Calculated properties

Crystal & Symmetry & Case & Theory & Remark & Result & observed \\
\hline
Li2MgCd & P63/mmc & - & r²SCAN & - & formation energy per atom -0.08 eV atom⁻¹ & - \\
Hf$_{3}$S$_{5}$Te & - & two-dimensional (2D) nanosheet & PET-OMat-S+D3(BJ) (machine-learned potential) & without LO-TO splitting & top zone-centre optical mode 312 cm⁻¹ & - \\
BaH2GeO4 & I-42d & at 6 GPa & GGA-PBEsol & - & computed band-gap energy 4.55 eV & - \\
tetragonal intermetallic Fe$_{2}$CoNi & P4/mmm & -2.25% uniaxial deformation along [100] & r²SCAN+rVV10 & - & DOS at the Fermi level 0.855 states/eV per atom; Fermi-surface average of v$_{F}$ 3.807 10⁵ m/s; spin polarization near E$_{F}$ -71.04 %; largest atomic spin magnetic moment 2.806 μ_B & - \\
tetragonal barium zirconium tin oxide (Ba$_{2}$ZrSnO$_{6}$) & P4/mmm & (100)-plane biaxial strain: -1.5% & GGA-PBEsol & - & computed E$_{g}$ (direct) 2.789 eV & unstrained BaZr0.5Sn0.5O3 (alloy, Pm-3m): band gap = 4.2 eV (UV-vis diffuse reflectance at room temperature) \\
orthorhombic barium silver titanium selenide (BaAg$_{2}$TiSe$_{4}$) & I222 & (001)-plane biaxial strain: +2% & GGA-PBEsol & - & E$_{strain}$ 3.994 meV atom⁻¹; mean biaxial stress (tension positive) 1.276 GPa & - \\
rutile VO$_{2}$ & - & - & GGA-PBEsol & - & a 4.538 Å; c-axis lattice parameter 2.804 Å; density 4.769 g/cc; mean distance to the closest neighbouring atom 1.905 Å; distance from vanadium to the closest atom in its first coordination shell 1.905 Å; d$_{max}$ from V to its first coordination shell 1.919 Å & a = 4.555, c = 2.851 Å (rutile, metallic phase, above 340 K transition), density = 4.65 g/cm³ (tetragonal, theoretical density) \\
Hf5ZrN6 & P-6m2 & at 16 GPa & r²SCAN & - & atomic volume 11.0 Å^3/atom & - \\
lithium bismuth bromide (LiBiBr$_{4}$) & - & two-dimensional (2D) nanosheet, biaxially strained in plane by +1% & GGA-PBEsol & - & reciprocal of the direction-averaged inverse hole effective mass 1.060 m0; E$_{strain}$ 0.647 meV atom⁻¹; average in-plane stress (tensile positive) 0.231 N/m & - \\
monoclinic rubidium thallium bismuth oxide (RbTlBi$_{2}$O$_{4}$) & C2 & -2% uniaxial deformation along [100] & GGA-PBE & - & atomic volume 23.6 Å^3/atom & - \\
fcc Fe & Fm$\bar{3}$m & - & MACE-MPA-0 (machine-learned potential) & not the ground state & Voigt–Reuss–Hill shear modulus 75.57 GPa; Hill Young's modulus E$_{H}$ 162.2 GPa; c$_{11}$ 113.6 GPa; c$_{12}$ 38.19 GPa; c$_{44}$ 120.0 GPa & Young's modulus = 120 GPa (austenite (fcc), 1185 K, dynamic technique), C11 = 154 GPa (γ (fcc), single crystal, 1428 K, adiabatic, approximate), C12 = 122 GPa (fcc, 1428 K), C44 = 77 GPa (fcc, 1428 K); Fe (bcc, Im-3m): shear modulus = 83 GPa \\
NiCu2Al & Cmmm & +3% biaxial strain in the (010) plane, other dimensions held & PET-OMat-S (machine-learned potential) & - & E$_{strain}$ 18.16 meV atom⁻¹; mean biaxial stress (tension positive) 7.493 GPa & - \\